Relaxed structures from a DFT study of Er on Si's site in SiO2 (P3221)

They can include metastable forms and reference structures, such as a clean host or a free molecule. Learned potentials proposed many of the starting structures, and made any amorphous part.

A periodic cell (ErO48Si23, charge +1, net moment 2 μB), relaxed in HSE06 with forces of up to 0.25 eV/Å left:
72
Lattice="-4.9196 -8.521 0 -9.8392 0 0 0 0 -10.8317" pbc="T T T"
Si -8.543 -6.353 -10.817
Si -10.94 -1.991 -10.807
O -11.956 -5.844 -10.238
O -4.721 -1.702 -10.16
O -7.117 -6.057 -10.098
O -9.576 -1.784 -9.894
O -7.113 -2.693 -9.76
O -2.231 -2.498 -9.798
O -9.59 -6.879 -9.719
O -4.551 -6.626 -9.566
Si -11.082 -6.675 -9.125
Si -8.549 -2.771 -9.103
Si -3.63 -2.182 -9.083
Si -6.053 -6.333 -8.96
O -11.845 -8.027 -8.793
O -9.21 -4.15 -8.667
O -4.077 -3.524 -8.329
O -6.302 -7.788 -8.242
Er -13.697 -8.339 -7.96
O -3.429 -0.981 -8.029
O -10.992 -5.751 -7.78
O -5.992 -5.192 -7.838
O -8.376 -2.03 -7.601
Si -10.028 -4.572 -7.296
Si -5.02 -4.082 -7.15
Si -2.455 -0.01 -7.224
O -10.818 -3.287 -6.717
O -5.947 -2.885 -6.597
O -8.276 -7.478 -6.453
O -13.761 -7.137 -6.391
O -1.452 -0.812 -6.262
O -8.988 -5.007 -6.155
O -6.646 -0.456 -6.051
O -4.143 -4.617 -5.919
Si -10.945 -2.206 -5.516
Si -8.469 -6.307 -5.361
Si -6.026 -1.852 -5.367
Si -3.662 -6.043 -5.289
O -11.968 -5.921 -4.787
O -9.55 -1.927 -4.785
O -7.046 -5.968 -4.698
O -4.584 -1.61 -4.702
O -2.208 -2.628 -4.433
O -9.533 -6.767 -4.245
O -7.045 -2.308 -4.226
O -4.534 -6.431 -3.982
Si -10.992 -6.455 -3.624
Si -3.565 -2.276 -3.634
Si -8.52 -2.214 -3.586
Si -6.058 -6.407 -3.499
O -6.497 -7.857 -2.952
O -4.173 -3.626 -2.997
O -11.557 -7.799 -2.927
O -8.877 -3.619 -2.896
O -10.861 -5.315 -2.485
O -8.56 -1.019 -2.498
O -3.284 -1.24 -2.431
O -6.137 -5.319 -2.311
Si -12.527 -8.435 -1.807
Si -9.866 -4.264 -1.799
Si -5.112 -4.187 -1.81
Si -2.454 -0.021 -1.793
O -6.012 -2.989 -1.243
O -8.373 -7.469 -1.131
O -13.435 -7.299 -1.098
O -10.718 -3.078 -1.121
O -8.992 -4.956 -0.64
O -4.201 -4.778 -0.605
O -6.745 -0.606 -0.628
O -1.478 -0.57 -0.615
Si -3.579 -6.123 0
Si -6.137 -1.958 -0.028

A periodic cell (ErO48Si23, charge +3), relaxed in DD-RSH-CAM with forces of up to 0.31 eV/Å left:
72
Lattice="-4.9196 -8.521 0 -9.8392 0 0 0 0 -10.8317" pbc="T T T"
Si -8.576 -6.42 -10.809
O -9.674 -2.038 -10.347
O -12.021 -6.068 -10.178
O -7.166 -6.099 -10.139
O -4.678 -1.581 -10.104
O -4.651 -6.837 -10.031
O -7.086 -2.402 -9.798
O -9.59 -6.924 -9.69
O -2.268 -2.405 -9.609
Si -8.56 -2.525 -9.412
Si -5.966 -6.557 -9.213
Si -10.932 -6.306 -9.049
Si -3.682 -2.084 -8.98
O -10.546 -4.861 -8.452
O -6.337 -7.923 -8.444
O -4.328 -3.272 -8.177
O -5.752 -5.456 -8.084
O -8.838 -3.052 -8
O -11.351 -7.242 -7.856
O -3.528 -0.877 -7.861
Si -7.229 -8.474 -7.284
Si -9.885 -4.066 -7.272
Si -5.064 -4.314 -7.245
Er -10.241 -8.434 -6.635
O -13.66 -7.466 -6.609
O -8.116 -7.334 -6.549
O -10.946 -3.211 -6.486
O -3.936 -4.96 -6.291
O -6.123 -3.67 -6.27
O -8.837 -0.066 -6.279
O -9.028 -4.935 -6.249
O -6.89 -1.186 -6.244
O -1.481 -0.698 -6.175
Si -8.496 -6.185 -5.468
Si -6.358 -2.383 -5.362
Si -1.208 -2.072 -5.382
Si -3.74 -6.129 -5.296
O -4.888 -1.818 -4.875
O -9.765 -6.946 -4.772
O -12.147 -6.212 -4.719
O -9.692 -1.915 -4.591
O -4.9 -6.619 -4.394
O -7.361 -5.885 -4.448
O -2.412 -2.426 -4.432
O -7.251 -2.717 -4.109
Si -10.979 -6.66 -3.708
Si -3.813 -2.227 -3.727
Si -6.22 -6.453 -3.478
Si -8.64 -2.294 -3.457
O -11.371 -8.053 -3.086
O -4.244 -3.616 -3.076
O -6.639 -7.883 -2.948
O -9.145 -3.549 -2.653
O -10.705 -5.559 -2.632
O -3.685 -1.07 -2.642
O -8.455 -1.058 -2.478
O -5.957 -5.406 -2.328
Si -12.369 -8.501 -1.907
Si -2.668 -0.095 -1.887
Si -5.011 -4.23 -1.81
Si -10.056 -4.42 -1.715
O -13.158 -7.225 -1.393
O -8.43 -7.51 -1.121
O -5.857 -3.066 -1.129
O -11.168 -3.504 -1.018
O -1.767 -0.925 -0.865
O -4.007 -4.819 -0.727
O -6.585 -0.583 -0.713
O -9.143 -5.044 -0.566
Si -13.368 -6.234 -0.161
Si -1.359 -2.226 -0.078
Si -6.006 -1.9 -0.079

A periodic cell (ErO48Si23, charge +2, net moment 1 μB), relaxed in DD-RSH-CAM with forces of up to 0.14 eV/Å left:
72
Lattice="-4.9196 -8.521 0 -9.8392 0 0 0 0 -10.8317" pbc="T T T"
Si -10.795 -2.003 -10.569
O -7.302 -6.203 -10.169
O -12.099 -5.764 -10.242
O -4.671 -1.791 -10.039
O -7.116 -2.565 -9.877
O -9.792 -6.847 -9.761
O -4.703 -6.567 -9.68
O -2.15 -2.458 -9.634
O -9.538 -1.534 -9.511
Si -11.205 -6.471 -9.105
Si -6.186 -6.234 -9.101
Si -3.562 -2.151 -8.962
Si -8.338 -2.518 -8.921
O -12.061 -7.674 -8.557
O -9.005 -3.876 -8.52
O -6.052 -4.931 -8.219
O -6.363 -7.512 -8.104
O -3.967 -3.407 -8.057
Er -13.926 -8.204 -7.966
O -3.337 -0.871 -8.034
O -10.956 -5.433 -7.91
O -7.966 -1.711 -7.477
Si -9.896 -4.442 -7.297
Si -7.334 -8.458 -7.172
Si -4.919 -4.37 -7.234
O -6.644 -1.524 -7.027
O -4.126 -5.666 -6.636
O -10.594 -3.242 -6.524
O -1.214 -0.738 -6.443
O -8.897 -5.155 -6.303
O -8.252 -7.648 -6.196
O -5.633 -3.672 -6.011
O -13.227 -7.927 -5.773
Si -6.22 -2.265 -5.553
Si -11.015 -2.092 -5.521
Si -13.474 -6.342 -5.256
Si -8.535 -6.337 -5.321
O -2.622 -2.375 -4.939
O -12.111 -5.815 -4.696
O -7.505 -2.386 -4.67
O -5.044 -1.56 -4.72
O -7.189 -5.99 -4.578
O -9.976 -1.815 -4.362
O -9.685 -6.575 -4.261
O -4.74 -6.557 -4.176
Si -3.781 -2.129 -3.863
Si -8.618 -2.104 -3.571
Si -11.038 -6.169 -3.538
Si -6.157 -6.368 -3.446
O -4.184 -3.51 -3.155
O -6.526 -7.703 -2.689
O -11.489 -7.421 -2.681
O -8.779 -3.406 -2.682
O -3.234 -1.173 -2.71
O -10.908 -4.86 -2.633
O -8.254 -0.868 -2.645
O -6.06 -5.161 -2.436
Si -5.03 -4.079 -1.92
Si -2.447 -0.161 -1.761
Si -12.393 -8.337 -1.748
Si -9.756 -4.211 -1.726
O -5.824 -2.877 -1.262
O -13.444 -7.382 -1.007
O -9.004 -5.392 -1.004
O -8.459 -7.907 -0.904
O -4.153 -4.795 -0.791
O -1.42 -0.832 -0.705
O -10.272 -3.216 -0.589
O -6.596 -0.537 -0.616
Si -3.657 -6.108 -0.06
Si -8.692 -6.597 -0.041
Si -6.025 -1.904 -0.033
